Calculated properties

In the lab, InYBa2Te5 (Cmc21) shows a band gap of 1.36 eV (powder, diffuse reflectance). Calculations on orthorhombic InYBa₂Te₅ (space group Cmc2₁) (on the r2SCAN+rVV10 structure) with DD-RSH-CAM with spin-orbit coupling yield a calculated band gap of 1.41 eV.